When CuSi<sub>2</sub>P<sub>3</sub> [Cm] is calculated with r2SCANh, the volume is 18 Å³/atom.

We ran DFT (PBEsol) on NiPt5Fe2 [I4/mmm] and found that its volume is 14 Å³/atom.

When damiaoite (PtIn<sub>2</sub>) (+2.25% uniaxial strain along [110]) is calculated with HSE06 hybrid DFT, the volume is 22 Å³/atom. When unstrained PtIn2 (Fm-3m) is measured, the volume is 21.37 Å³/atom (diffraction).

We ran DFT (PBEsol) on Ir5Pt [Cmmm] (+2% biaxial strain in the (001) plane) and found that its volume is 15 Å³/atom.